How well do first-principles methods describe C4H6CuO6 (P21/c)?

### Volume
| source | value | notes |
|---|---|---|
| r2SCAN+rVV10 | 8.74 Å³/atom | calculated |
| expt. | 9.58 Å³/atom | 150 K, diffraction |
| expt. | 9.67 Å³/atom | 293 K, diffraction |
| expt. | 9.76 Å³/atom | 290 K, diffraction |